Simulation summary

4H-Ag in P6_3/mmc, hexagonal | EAM (force field) | cell volume per atom 17 Å3/atom [experiment: volume 18.04 Å³/atom (diffraction)]
TlLuS2 in R-3m, rhombohedral | DFT (PBEsol) | cell volume per atom 24 Å3/atom
Ti2N2O in I4/mmm, tetragonal | MACE-MPA-0 (machine-learned potential) | cell volume per atom 14 Å3/atom
MgNiCr3O8 in P2_1, monoclinic | PBE+U | cell volume per atom 11 Å3/atom